- LaNb6S8 (P-3): r2SCAN+rVV10 spin polarisation of the current, negative for the minority spin 0.0 %, root-mean-square Fermi velocity 3.51 10⁵ m/s, lowest plasma frequency of any direction 1.02 eV, resistivity times mean free path 31.5 10⁻¹⁶ Ω m², resistivity times mean free path, along the best axis 13.6 10⁻¹⁶ Ω m², resistivity times mean free path, along the worst axis 92.0 10⁻¹⁶ Ω m²
- Tl3VSe4 (I-43m): HSE calculated band gap 2.30 eV
- Mg3AsCl3 (Pm-3m): HSE calculated least direct gap 3.16 eV
- KSbO3 (Pm-3m): r2SCAN+rVV10 volume 12.4 Å³/atom [measured: KSbO3 (R-3): volume 15.11 Å³/atom (diffraction)]